DFT results

We ran r²SCAN+rVV10 on CsNaY3(O2)F9 in No. 40 and found that its computed smallest direct gap is 4.80 eV.

When CaHgTi2O6 in No. 63 is calculated with r²SCANh, the magnetic moment per atom is 0.00 Bohr magnetons per atom.

We ran Boltzmann equation in PET-MAD, on a structure that the potential relaxed and DFT didn't on RbBaI3 in No. 161 (temperature: 300) and found that its average fractional linewidth Γ/ω at room temperature from the phonon BTE with an ML potential is 15.80 %.

When ZnIn5O8 in No. 216 is calculated with r²SCAN+rVV10, the reflectance contrast between polarisations at 555 nm is 0 points.

We ran DFT (r2SCAN) on Na2GeS3 in No. 36 and found that its ρ_calc is 2.39 g/cc, its energy above the convex hull of competing phases is 24 meV atom⁻¹ and its energy of cohesion is 3.45 eV atom⁻¹. Experiment gives Na2GeS3 (monoclinic, P21/c) a density of 2.6 g/cm³ (calculated from lattice parameters, X-ray).

When Y4NiRh3BiTe3 in No. 160 (temperature: 600, bands: hse06, carriers: holes, doping: 19) is calculated with phonons at Γ and the response to a field (r²SCAN+rVV10), the static dielectric constant ε_s (AMSET input) is 20.2 and the effective polar optical phonon energy is 23 meV.

We ran DFT (r2SCAN) on Sc3BN in No. 164 and found that its V/N is 15.0 Å^3/atom.

When Q-phase NaNbO3 is calculated with DFT (r2SCAN), the V/N is 11.9 Å^3/atom. Measurements on NaNbO3 (Pmc21) find a volume of 12.28 Å³/atom (diffraction).

We ran hybrid DFT (HSE06) on AlSi4C4N in R3m and found that its computed band gap is 2.09 eV.

When KSr3Ti2Ta2O12 in P-4m2 is calculated with DFT (r2SCAN), the ρ_calc is 6.34 g/cc, the energy above the convex hull of competing phases is -1 meV atom⁻¹, the energy of cohesion is 6.56 eV atom⁻¹ and the density of states at the Fermi energy is 0.20 per eV per atom.

We ran r²SCAN+rVV10 on skutterudite Ge3Ir2Se3 and found that its ρ_calc is 8.82 g/cc, its energy above the convex hull of competing phases is -76 meV atom⁻¹ and its energy of cohesion is 4.95 eV atom⁻¹. As measured, IrGe1.5Se1.5 (alloy, skutterudite-type) has a density of 8.89 g/cm³ (298 K, X-ray diffraction).

We ran r²SCAN+rVV10 on the (012) surface of BONH2 in P21/m and found that its ionisation energy is 5.75 eV.

We ran DFT (r2SCAN) on Sc5O6 in No. 12 and found that its intrinsic resistivity at 300 K is 32.3 μΩ-cm.

When Ba2CaZn2As2F4 in No. 139 is calculated with DFT (r2SCAN), the compression modulus is 62 GPa.

We ran DFT (r2SCAN) on a (001)-oriented D022-TiGa3 surface in No. 139 and found that its surface energy per unit area is 1.55 J/m2.

When Ni4Al3Si5 in No. 215 is calculated with DFT (r2SCAN), the heat of formation is -0.51 eV atom⁻¹.

We ran DFT (r2SCAN) on ScZr5Be2B10 in Amm2 and found that its V/N is 10.7 Å^3/atom.

When Ga2SnTe4 in No. 97 is calculated with r²SCAN+rVV10, the computed Kane energy at the minimum direct band gap is 2.08 eV.

When CaMn3O4 in Pm-3m is calculated with r²SCAN+U, the heat of formation is -2.27 eV atom⁻¹.

We ran DFT (r2SCAN) on Sc3Bi2Se in No. 70 and found that its magnetic moment per atom is 0.00 Bohr magnetons per atom.

When PrBO3 in No. 15 is calculated with hybrid DFT (HSE06), the ρ_calc is 5.42 g/cc and the energy above the convex hull of competing phases is -86 meV atom⁻¹.

When K2Mg4SiAs2 in I4/mmm (temperature: 300) is calculated with Boltzmann equation in PET-MAD, on a structure that the potential relaxed and DFT didn't, the average phonon thermal conductivity at room temperature from Boltzmann transport with an ML potential is 4.57 W/m·K, the largest principal value of the lattice thermal conductivity tensor at room temperature (machine learning interatomic potential, phonon BTE) is 6.04 W/m·K, the Boltzmann-transport lattice thermal conductivity κ_l along the poorest-conducting direction at room temperature from a machine-learned force field is 1.63 W/m·K, the max-to-min anisotropy ratio of the phonon thermal conductivity at room temperature from BTE calculations with a machine-learned force field is 3.70, the average lattice thermal conductivity without isotope scattering at room temperature from the Boltzmann transport equation with a machine-learned interatomic potential is 4.66 W/m·K and the average fractional linewidth Γ/ω at room temperature from the phonon BTE with an ML potential is 1.39 %.

When Tc5Si3 in No. 140 (spin-orbit: if heavy) is calculated with r²SCAN with the coupling to phonons, the electronic heat capacity coefficient calculated with r2SCAN, after any correction for spin-orbit interaction is 30.34 mJ/(mol K²).

We ran r²SCAN+rVV10 on CrMo7Te16 in P-6m2 and found that its ρ_calc is 7.43 g/cc, its energy above the convex hull of competing phases is 39 meV atom⁻¹ and its energy of cohesion is 3.85 eV atom⁻¹.